formula, space group, case, functional, result, experiment
intermetallic ScIr3Sn2, "P6/mmm, no. 191", -, DFT-r2SCAN, net moment 0.0 μB per atom, -
K4Hg2PoSe, "I41/amd, no. 141", neutral selenium vacancy (V_Se), r2SCAN+rVV10, change of the net moment by a vacancy 0.00 μB, -
KBa3BiZn2Ge3O14, P21, element: O, DFT-r2SCAN, energy of a vacancy of O in a face -0.91 eV, -
actinium zirconium oxide Ac2Zr2O7, "Fd-3m, no. 227", -, DFT-HSE06, computed least direct gap 5.79 eV; density 7.52 g/cm³; energy above competing phases -74 meV/atom, -
In5RhTe3O18, "C2, no. 5", -, G0W0 from r2SCAN (with r2SCAN's spin-orbit coupling added), computed least direct gap by G0W0 with spin-orbit coupling 2.20 eV; computed excess of the least direct gap over the band gap by G0W0 with spin-orbit coupling 0.08 eV, -
samarium nickel silicide SmNi4Si, "Cmmm, no. 65", "(221) facet, non-spin-polarized", DFT-r2SCAN, work function 3.8 eV, -
CdSnO3 (cadmium metastannate), "Pnma, no. 62", -, DFT-HSE06, energy of formation -1.4 eV per atom, -
Ca8Hf3GeO16, P21/m, -, DFT-r2SCAN, net moment 0.0 μB per atom, -
In6WO12, R-3, -, DFT-HSE06, computed least direct gap 3.72 eV; computed band gap with spin-orbit coupling 3.70 eV, -
CsKAl6O4N4, "C222, no. 21", -, r2SCAN+rVV10, volume 12 Å³ per atom, -
nickel zirconium antimonide Ni2ZrSb, "P63/mmc, no. 194", -, DFT-r2SCAN, "mean linear thermal expansion at 300 K in the full quasi-harmonic approximation by r2SCAN 12.5 10⁻⁶/K; share of the positive part of the expansion at 300 K that modes with a negative Grüneisen parameter cancel, by r2SCAN 0.00 %; lowest thermal expansion in any direction at 300 K by r2SCAN 9.0 10⁻⁶/K; highest thermal expansion in any direction at 300 K by r2SCAN 17.1 10⁻⁶/K", -
GaSi3C3N, Amm2, -, DFT-r2SCAN, volume 11 Å³ per atom, -
LaTaO4 (lanthanum tantalate), "P21, no. 4", -, HSEsol, "electronic permittivity 4.43; lowest optical vibration at Γ 57 cm⁻¹; highest vibration at Γ, with the longitudinal shift 912 cm⁻¹; mean frequency of the polar vibrations 123 cm⁻¹", "LaTaO4 (monoclinic P21/c): electronic permittivity 4.63 (ceramic, 300 K, infrared reflectivity fit)"
B2O3 (boron trioxide), "I4/mcm, no. 140", -, DFT-r2SCAN, volume 11 Å³ per atom, B2O3 (P3121): volume 9.05 Å³/atom (diffraction)
silver copper aluminum telluride AgCuAl2Te4, "I-4, no. 82", -, DFT-r2SCAN, energy of formation -0.4 eV per atom, -
cesium copper oxide Cs2Cu3O4, "R-3m, no. 166", -, r2SCAN+U+rVV10, density 5.43 g/cm³; energy above competing phases 26 meV/atom, -
intermetallic RaTi3Bi5, "P6/mmm, no. 191", -, r2SCAN+rVV10, energy of formation -0.5 eV per atom, -
ordered ScSe0.5S0.5, "R-3m, no. 166", -, DFT (LDA), volume 18 Å³ per atom, -
intermetallic YbIrIn, "Pnma, no. 62", -, DFT-r2SCAN, net moment 0.0 μB per atom, -
vanadium oxide V13O16, "I-42m, no. 121", -, r2SCAN+U, bulk modulus 178 GPa, -
magnesium manganese nitride MgMnN2, "I-42d, no. 122", (110) facet, DFT-r2SCAN, surface energy 1.4 J/m², -
Li16Zn8Al16Se37S2, "P1, no. 1", -, DFT-r2SCAN, net moment 0.0 μB per atom, -
ordered MgTe0.5S0.5, "Pnma, no. 62", -, DFT-r2SCAN, density 3.14 g/cm³; energy above competing phases 82 meV/atom; cohesive energy 3.45 eV/atom, -
rock-salt lead telluride, "Fm-3m, no. 225", (100) facet, DFT-r2SCAN, surface energy 0.2 J/m², -